At the PBE level, a two-dimensional (2D) nanosheet of TiSe2 (in-plane strain: +1%, biaxial) shows a work function of 5.36 eV. According to PBEsol, rhombohedral PdIr [R-3m, no. 166] ((0001) plane strained biaxially by +2.4%, remaining dimensions unchanged) has a density of states within about 0.2 eV of the Fermi level of 1.267 states/eV per atom, a mean Fermi velocity of 3.925 10⁵ m/s, an energy relative to the unstrained cell of 32.68 meV/atom and a mean in-plane stress, positive in tension of 14.25 GPa. At the PBE level, tetragonal Be12Pt [I4/mmm, no. 139] (uniaxial [001] strain of +1.5%) shows a lattice constant a of 7.234 Å, a lattice constant c of 4.247 Å, a density of 4.532 g/cm³, a mean distance to the nearest neighbour of 2.164 Å, a shortest distance from Be to its first shell of neighbours of 2.105 Å and a longest distance from Be to its first shell of neighbours of 2.631 Å. In the lab, unstrained Be12Pt (I4/mmm) shows a density of 4.521 g/cm³ (X-ray density). In the lab, unstrained Be12Pt (ThMn12 type, I4/mmm) shows a = 7.237, c = 4.252 Å. At the PBEsol level, tetragonal PbSnTi2O6 [P4/mmm, no. 123] (remark: doubtful) shows a mean electron effective mass of 0.64 electron masses. At the LDA level, Pb2SiSe4 [P21/c] (-0.75% biaxial strain in the (001) plane) shows a calculated smallest direct gap of 1.304 eV. According to PBEsol, cubic CsKS [F-43m, no. 216] has a shear modulus (Hill average) of 5.51 GPa, a Young's modulus (Hill average) of 14.93 GPa, an elastic constant C11 of 30.10 GPa, an elastic constant C12 of 10.72 GPa and an elastic constant C44 of 3.70 GPa. At the r2SCAN+rVV10 level, Ga3Sb2P5 [R3m] (remark: doubtful: it includes the strain energy of another functional's geometry) shows a formation energy of -0.17 eV per atom. At the HSE06 level, orthorhombic Al3PAs2 [Imm2, no. 44] shows a calculated smallest direct gap of 2.294 eV. According to r2SCAN, scheelite-type ThGeO4 ((001) biaxial strain, ε = -1.5%) has a volume of 12.6 Å³ per atom. When unstrained ThGeO4 (I41/amd) is measured, the volume is 14.24 Å³/atom (diffraction). According to r2SCAN, orthorhombic BaAg2SnS4 [I222, no. 23] ((001) biaxial strain, ε = +1%) has a hole mass (harmonic mean over directions) of 0.470 m_e. According to LDA, trigonal ordered TiMoSe0.5Te3.5 [P3m1, no. 156] ((0001) biaxial strain, ε = -0.8%) has a density of states within about 0.4 eV of the Fermi level of 0.486 states/eV per atom, an energy relative to the unstrained cell of 1.393 meV/atom and a mean in-plane stress, positive in tension of -1.055 GPa. According to PBE, tetragonal Ba2Fe2OS2F2 [I4/mmm, no. 139] has a net magnetic moment of 0.84 μB per atom. According to PBEsol, orthorhombic Pb2TiSnO6 [Pmm2, no. 25] ((001) biaxial strain, ε = +2.4%) has a volume of 13.5 Å³ per atom. According to PBE, orthorhombic Sr3NiBi3 [Cmce, no. 64] has a formation energy of -0.61 eV per atom. According to PBE, tetragonal Sr2TiSnO6 [P4/mcc, no. 124] has a formation energy of -2.66 eV per atom. According to PET-OMat-S+D3(BJ) (machine-learned potential), trigonal YGdO3 [P3m1, no. 156] (+2% [1-100] uniaxial strain, lateral dimensions fixed) has an energy relative to the unstrained cell of 3.939 meV/atom and a uniaxial stress, positive in tension of 4.506 GPa. According to RPBE, trigonal Mg3Zn3SSe5 [P3m1, no. 156] has a mean electron effective mass of 0.18 electron masses. At the r2SCAN level, tetragonal TiSiGeNbO8 [I-4m2, no. 119] shows a density of 4.801 g/cm³, a mean distance to the nearest neighbour of 1.745 Å, a lattice constant a of 6.526 Å, a lattice constant c of 6.001 Å and a mean distance from the Ti site to its 8 nearest neighbours of 2.158 Å. According to PBE+D3(BJ), trigonal TiSn2S3Se3 [P3m1, no. 156] (uniaxial [1-100] strain of -0.8%) has a uniaxial stress, positive in tension of -0.785 GPa. According to PBE, tetragonal ordered CuAl0.5Ga0.5S2 [I-4, no. 82] has a lowest optical phonon at the zone centre (negative if imaginary) of 79.17 cm⁻¹. At the r2SCAN level, Ta2CP [P63/mmc] shows a density of 12.44 g/cm³, a mean distance to the nearest neighbour of 2.307 Å, a lattice constant a of 3.300 Å, a lattice constant c of 11.47 Å and a mean distance from the Ta site to its 3 nearest neighbours of 2.218 Å. At the GFN1-xTB (tight binding) level, Al4P3As [I-42m] (+0.5% biaxial strain in the (001) plane) shows a volume of 21.5 Å³ per atom. According to MACE-MPA-0 (machine-learned potential), CuPt-ordered GaP0.5As0.5 (uniaxial [0001] strain of +3%) (remark: without LO-TO splitting) has a highest zone-center phonon frequency of 321 cm⁻¹. At the PET-MAD-S 1.6 (machine-learned potential) level, trigonal CdBe2N2 [P-3m1, no. 164] shows a bulk modulus of 183 GPa.